Q: What does RPBE give for an atomically thin sheet of titanium trichloride?
A: The E_vac − E_CBM is 5.08 eV.

Task: estimate the PBEsol result for the (110) surface of MnFe [P4/mmm] (5.1 Å film) (remark: doubtful).
Answer: average DOS within approximately ±0.2 eV of the Fermi level 2.391 states/eV per atom

Task: estimate the r2SCAN result for Cs2ZnCl4 [P21/m] (remark: doubtful).
Answer: hole effective mass (harmonic mean over directions) 1.425 m_e

Q: What does revTPSS give for rock-salt cadmium oxide?
A: The average volume per atom is 13.2 Å^3/atom.
As measured, it has a volume of 12.94 Å³/atom (diffraction).

Q: What does PBE give for the (110) surface of TiMoRe₂ [Fm3̄m] (film thickness 8.8 Å)?
A: The surface formation energy is 3.01 J/m2.

Task: estimate the r2SCAN result for the (100) surface of SnSi₂Ge₃ [I4̄m2] (hydrogen-terminated film, 4.1 Å thick).
Answer: ionisation energy 4.79 eV

Task: estimate the LDA result for the (111) surface of gold [Im3̄m] (film thickness 12.4 Å) (remark: doubtful: it includes the strain energy of another functional's geometry).
Answer: surface formation energy 1.88 J/m2
In experiments on Au (Fm-3m), the mean surface energy is 1.4 J/m² (solid-vapor).

Task: estimate the PBEsol result for the (110) surface of Nb₃MoCo₂ [Fmm2] (film thickness 4.2 Å).
Answer: surface formation energy 2.87 J/m2

Task: estimate the PBEsol result for the (001) surface of rock-salt indium nitride (film thickness 9.3 Å).
Answer: surface formation energy 0.93 J/m2

Q: What does PBE give for the (100) surface of umangite (Cu₃Se₂) (film thickness 9.6 Å)?
A: The computed energy gap is 0.00 eV.

Task: estimate the PBEsol result for the (010) surface of BiSbTe₄ [C2/m] (film thickness 9.2 Å).
Answer: surface formation energy 0.26 J/m2

Q: What does MS2 give for Gaᵢ⁰ in lithium thiogallate [R3m] (supercell size: 28 atoms, reference: pure elements) (remark: doubtful: it includes the strain energy of another functional's geometry)?
A: The E_form is 1.48 eV.

Task: estimate the PBEsol result for Pt_Sb⁰ in half-Heusler MnPtSb (supercell size: 24 atoms, reference: pure elements).
Answer: E_form 1.71 eV

Q: What does MEAM (force field) give for B19 TiPt [Pmma]?
A: The average volume per atom is 15.8 Å^3/atom.
In the lab, TiPt (Pm-3m) shows a volume of 16.26 Å³/atom (diffraction).

Q: What does HSE06@PBE give for the (110) surface of BNbO₄ [I4₁/amd] (film thickness 8.9 Å)?
A: The computed minimum vertical band gap is 4.694 eV.

Q: What does SevenNet-0 (machine-learned potential) give for Ni₃PtGeSi₃ [Pm]?
A: The B0 is 149 GPa.

Task: estimate the PET-OMat-S (machine-learned potential) result for löllingite-type ruthenium diarsenide.
Answer: average volume per atom 17.2 Å^3/atom
Experimentally, it has a volume of 16.61 Å³/atom (diffraction).

Q: What does PBEsol give for a (001)-cut slab of hafnium carbide (roughly 9 Å in thickness, outermost Hf sites occupied by Zr)?
A: The average DOS within approximately ±0.2 eV of the Fermi level is 0.165 states/eV per atom.

Q: What does PBEsol give for the (112̄0) surface of BaAgAs [P6₃/mmc] (film thickness 9.1 Å)?
A: The surface formation energy is 0.80 J/m2.

Task: estimate the BLYP result for the (001) surface of FeSi-type RuGe (film thickness 7.2 Å) (remark: doubtful: it includes the strain energy of another functional's geometry).
Answer: surface formation energy 0.87 J/m2

Task: estimate the PBE0@PBE result for an atomically thin sheet of 3R-molybdenum ditelluride (2 layers thick).
Answer: computed energy gap 2.03 eV
When MoTe2 (2H, P63/mmc) is measured, the optical gap is 0.96 eV (few layers, film, 3 layers, 8 K, FTIR transmittance).

Task: estimate the vdW-DF2 result for the (112̄0) surface of ordered In₀.₂Ga₀.₄Al₀.₄P [R3m] (film thickness 7.8 Å).
Answer: ionisation energy 5.61 eV

Q: What does WC give for ZrTa₇C₈ [P2/m] (remark: doubtful: it includes the strain energy of another functional's geometry)?
A: The formation energy from the elements is -0.72 eV atom⁻¹.

Q: What does HSE06@PBE give for a (100)-cut slab of PdPtS₂ (t_film ≈ 9 Å, surface ∥ parent {101}_tet, Se replacing the outermost S)?
A: The ionisation energy is 6.04 eV.

Q: What does PBEsol give for ordered Cd₀.₅Zn₀.₅S [R3m]?
A: The lattice parameter along the a axis is 3.941 Å and the unit-cell parameter c is 19.56 Å.

Q: What does PBE give for vanadium substituting for Nb (site 1 of 2) in Hf₂Nb₄C₅ [C2] (1 of 12 replaced)?
A: The lattice parameter along the a axis is 5.564 Å, the lattice parameter b is 9.524 Å, the unit-cell parameter c is 5.558 Å, the avg. dopant–NN distance (5 neighbors) is 2.168 Å and the volumetric strain based on volume per atom is -0.915 %.

Q: What does PBEsol give for Sn_Ge⁰ (site 2 of 3) in Sn₂Si₄C₃Ge₃ [P3m1] (supercell size: 36 atoms, reference: pure elements)?
A: The E_form is 1.12 eV.

Q: What does PBE give for Va_O⁰ (site 4 of 4) in ordered Hf₀.₂₅Zr₀.₂₅Ti₀.₅O₂ [Cmm2] (24-atom host supercell)?
A: The average nearest-neighbor outward relaxation at the defect site is 0.149 Å and the max. displacement of host atoms is 0.288 Å.

Task: estimate the PET-OMAD-S+D3(BJ) (machine-learned potential) result for Bi2Sb2STe3Se2 [Pm].
Answer: average volume per atom 27.9 Å^3/atom

Task: estimate the PBEsol result for Fe_Ir in iridium oxide [Pa3̄] (1 of 8 replaced).
Answer: average DOS within approximately ±0.4 eV of the Fermi level 0.588 states/eV per atom, spin polarization near the Fermi level 2.48 %, total magnetic moment per cell 2.273 μB and largest single-site spin moment (m_max) 1.331 μB

Task: estimate the PBEsol+SOC result for Br_N in rock-salt thorium mononitride [Fm3̄m] (1 of 16 replaced) (remark: doubtful: it includes the strain energy of another functional's geometry).
Answer: ΔE_sub 2.86 eV

Task: estimate the PBEsol result for the (100) surface of RuCuAl₄ [I422] (film thickness 11.9 Å).
Answer: workfunction 4.18 eV